Compound, Space group, System, lab value, Method, Result
LiMgI₃, "P3̄1m, #162", -, -, HSE06, calculated least direct gap 4.26 eV
ThNi2Si2, I4/mmm, -, "density 8.49 g/cm³ (ThCr2Si2 type, X-ray density, X-ray diffraction)", r2SCAN, density 8.54 g/cm³; energy above competing phases 14 meV/atom; cohesive energy 5.77 eV/atom; states at Fermi level 0.51 per eV per atom
SnO(SO₄), "C2/c, #15", -, -, r2SCAN, net magnetic moment 0.00 μB/atom
K₄SnSe₄, "Pnma, #62", As_{Se} center, -, "the study of a defect (r2SCAN+rVV10, against HSE06's band edges)", "defect's formation energy in mid-gap, under the growth that favours it 1.20 eV"
K2MgSiTe4, I-42m, -, -, r2SCAN, formation energy -0.88 eV/atom
RhTeI, "P3m1, #156", -, -, r2SCAN+rVV10, net magnetic moment 0.00 μB/atom
Ba₂PbB₆O₁₂(0001) slab, "R3̄, #148", -, -, r2SCAN+rVV10, surface energy 0.56 J/m2
magnesium dimolybdate, "P2₁, #4", -, -, r2SCAN, electron self-trapping energy 1.13 eV; depth of the self-trapped electron's level 2.38 eV; depth of the level of an electron self-trapped on Mo 2.38 eV
Pt₂AuGa, "P4/nmm, #129", -, -, r2SCAN, formation energy -0.38 eV/atom
vacant four-coordinate lattice site next to La in HfO₂ at a chemical potential offset Δμ(O) = −2.4 eV, -, -, -, HSE06, depth of the first electron 2.16 eV; correlation energy U 0.603 eV
"MoS2: monolayer MoS2 with 4 O added, structure 834bca", -, -, -, r2SCAN, energy from the start -0.70 eV
ordered Sn₀.₅Ge₀.₅S, "P2/m, #10", -, -, rev-vdW-DF2, formation energy -0.41 eV/atom
AlPO4, C2/c, -, "AlPO4 (berlinite, P3121): density 2.62 g/cm³ (298 K)", r2SCAN, density 1.48 g/cm³; energy above competing phases 22 meV/atom; cohesive energy 5.89 eV/atom
YAuPb(1 0 0) slab, "F4̄3m, #216", -, -, r2SCAN, work function 3.63 eV
LiCaPtSn, "F4̄3m, #216", -, -, r2SCAN, formation energy -0.76 eV/atom
TiTaWB₆, "R3m, #160", -, -, r2SCAN, density 10.06 g/cm³; energy above competing phases 99 meV/atom; cohesive energy 7.05 eV/atom; states at Fermi level 0.36 per eV per atom
germanium monosulfide, "P6₃mc, #186", -, GeS (Pnma): volume 20.48 Å³/atom (diffraction), r2SCAN+D4, volume 21.4 Å³/atom
"Si: the Si(001) surface with 1 F added and 3 Si removed, structure c3ea34", -, -, -, r2SCAN, energy from the start -1.28 eV
ThGa2, I41/amd, -, -, r2SCAN+rVV10, density 9.37 g/cm³; energy above competing phases -102 meV/atom; cohesive energy 4.89 eV/atom; states at Fermi level 0.12 per eV per atom
InOCl, Pmmn, -, -, r2SCAN, binding energy of a hydrogen-like donor 153.24 meV; orbital radius of a hydrogen-like donor 7.5 Å; static permittivity that screens a point charge 6.6
Ca₂GaPaO₆, "P2₁/c, #14", -, -, r2SCAN, net magnetic moment 0.00 μB/atom
"TiC on 1.8 nm HfO2 and 0.7 nm SiO2, cap plane with 1 Si, oxygen plane with 2 N, contact plane with 2 Hf and 2 Sc", -, -, -, PBE, threshold voltage -0.167 V; effective work function 4.04 eV; work of separation 8.03 J/m²
Pb2ZnTeO6, Fm-3m, -, -, r2SCAN+rVV10, net magnetic moment 0.00 μB/atom
B2 AuZn, -, -, -, r2SCAN, net magnetic moment 0.00 μB/atom
calcium metaborate(I), -, -, -, r2SCAN, net magnetic moment 0.00 μB/atom
SnGe₂O₆, "P4₂/mnm, #136", -, -, r2SCAN+rVV10, formation energy -1.88 eV/atom
NdMg₂Ni(0 1 0) slab, "Cmcm, #63", -, -, RPBE, adsorption energy of H by RPBE -0.50 eV
Ca₃Al₂Si₆(011̄2) slab, "P3̄m1, #164", -, -, r2SCAN, surface energy 0.73 J/m2
LiBeN, P21/c, -, -, HSE06, calculated band gap 3.22 eV
Lu4In2Se7, Cmmm, -, -, r2SCAN+rVV10, density 6.79 g/cm³; cohesive energy 4.95 eV/atom
"diamond NV⁻ (cap Si, side Si, ε = (+2, −2, −1.5)%)", -, -, -, PBE spin-spin tensor, zero-field splitting D 2904 MHz; rhombic splitting E 160 MHz
"GaN: GaN with 3 Be and 2 H added, and 3 Ga removed, in charge state −1, structure 224da2", -, -, -, PBEsol, energy from the start -0.42 eV